compound & space group & system & theory & result & expt. \\
\hline
monoclinic BaLaScZrO6 & Pc, no. 7 & - & hybrid DFT (HSE06) & calculated smallest direct band-gap energy Eg,dir 5.55 eV; calculated band gap with SOC 5.53 eV & - \\
tetragonal In2AsP & I-42d, no. 122 & - & hybrid DFT (HSE06) & calculated smallest direct band-gap energy Eg,dir 0.91 eV & - \\
triclinic C22H3 & P-1, no. 2 & - & hybrid DFT (HSE06) & calculated smallest direct band-gap energy Eg,dir 0.33 eV & - \\
PbHfO3 & Pbam & - & hybrid DFT (HSE06) & calculated smallest direct band-gap energy Eg,dir 3.82 eV & band gap 3.4 eV (perovskite, optical measurement) \\
Ba2InNbO6 & P4mm & - & hybrid DFT (HSE06) & calculated smallest direct band-gap energy Eg,dir 4.88 eV; calculated band gap with SOC 4.41 eV & - \\
triclinic La3Bi5Tc8O40 & P1, no. 1 & - & r2SCANh & calculated smallest direct band-gap energy Eg,dir 2.90 eV; calculated band gap with SOC 2.89 eV; D_calc 5.36 g/cm^3; decomposition energy (negative if stable) 21 meV per atom & - \\
hexagonal Ba4Y3AgAl4O15 & P6_3mc, no. 186 & - & hybrid DFT (HSE06) & calculated smallest direct band-gap energy Eg,dir 4.71 eV & - \\
trigonal Na2Al4O7 & P-3, no. 147 & - & DFT (PBEsol) & calculated smallest direct band-gap energy Eg,dir 3.91 eV & - \\
beta-KBiP2Se6 & - & - & DFT (r2SCAN) & calculated smallest direct band-gap energy Eg,dir 2.18 eV & - \\
orthorhombic YBeVO4 & Pnma, no. 62 & - & hybrid DFT (HSE06) & calculated smallest direct band-gap energy Eg,dir 3.00 eV; calculated band gap with SOC 2.99 eV & - \\
orthorhombic BaB6O4N4 & Pmna, no. 53 & NM calculation & hybrid DFT (HSE06) & calculated smallest direct band-gap energy Eg,dir 4.74 eV; D_calc 3.10 g/cm^3 & - \\
orthorhombic BaZn2Sb2 & Pnma, no. 62 & - & hybrid DFT (HSE06) & calculated smallest direct band-gap energy Eg,dir 0.27 eV & - \\